DFT results

HSE06 run on LaScP (I4/mmm, tetragonal), (100) surface, 4.2-Å-thick slab finished: E_vac − E_F = 2.84 eV
HSE03 run on Zr2TiAl3 (P63/mmc, hexagonal), (10-10) surface, 14.0-Å-thick slab finished: E_vac − E_F = 3.86 eV
r²SCAN run on Mn3Ge (P63/mmc) finished: electronic DOS in a window of about ±0.2 eV centered on the Fermi energy = 0.793 states/eV per atom, spin polarization near the Fermi level = -21.79 %, maximum site-projected spin moment = 1.906 μ_B [expt.: ordered moment 2.5 μB (for Mn, roughly, at 100 K, by neutron diffraction, on a powder)]
PBEsol run on corundum-type In2O3 (R-3c, rhombohedral), (11-20) surface, 11.0-Å-thick slab finished: ionisation energy = 6.67 eV [expt.: In2O3 (Ia-3): ionisation energy 8.15 eV]
PBEsol run on Co4ZnGa3 (P4/mmm, tetragonal), neutral Zn vacancy (V(Zn)), 32-atom host supercell, chemical potentials taken from the elemental phases finished: energy of formation = 2.53 eV
WC run on LaCuNiGe2 (I-4m2, tetragonal), (100) surface, 4.2-Å-thick slab (remark: doubtful) finished: electronic DOS in a window of about ±0.2 eV centered on the Fermi energy = 0.769 states/eV per atom
PBEsol run on ScPtSn (P63mc) finished: volume per atom = 19.5 Å³ per atom [expt.: ScPtSn (P-62c): volume 19.13 Å³/atom (diffraction)]
r²SCAN run on BeCu3Se2Te2 (C2) finished: ΔE_f = -0.25 eV per atom
HSE06 run on HfTi4NbN6 (P3m1), Mn substituting for Ti (site 1 of 4), 1 in 16 finished: electronic DOS in a window of about ±0.4 eV centered on the Fermi energy = 0.305 states/eV per atom, spin polarization near the Fermi level = -1.87 %, total spin moment per cell = 4.266 μ_B, maximum site-projected spin moment = 4.077 μ_B
r²SCAN run on Ba2AgHg3Ga6 (P-6m2, hexagonal) finished: electronic DOS in a window of about ±0.4 eV centered on the Fermi energy = 0.343 states/eV per atom, highest Gamma-point phonon wavenumber of the calculated cell = 174.0 1/cm
PBEsol run on Nb2PdSi2 (P4/mbm, tetragonal), (100) surface, 12.8-Å-thick slab finished: surface energy γ = 2.62 J m⁻²
LDA run on Mg3RhAg2 (P4/mmm, tetragonal) finished: electronic DOS in a window of about ±0.4 eV centered on the Fermi energy = 0.314 states/eV per atom
PBEsol run on AgIn3P2Te2 (P-4m2, tetragonal), In-site Ge (Ge(In)) (next to 2 P and 2 Te), site fraction 1/12 finished: ΔE_sub = 1.05 eV
vdW-DF3-opt1 run on C14 Laves phase ScTc2 (P63/mmc), neutral Sc vacancy, 36-atom cell finished: electronic DOS in a window of about ±0.4 eV centered on the Fermi energy = 0.926 states/eV per atom
HSE06 run on LaScAl2 (Fm-3m, cubic), neutral La on the Al site (La(Al)), 64-atom host supercell, chemical potentials taken from the elemental phases (remark: doubtful: it includes the strain energy of another functional's geometry) finished: energy of formation = 1.56 eV
r²SCAN run on Ru5Rh (C2/m, monoclinic) finished: a = 14.05 Å, lattice constant b = 2.702 Å, cell length c = 9.746 Å, D_calc = 12.45 g cm⁻³, mean distance to the closest neighbouring atom = 2.623 Å, angle between the a and c axes of the conventional cell = 118.7 deg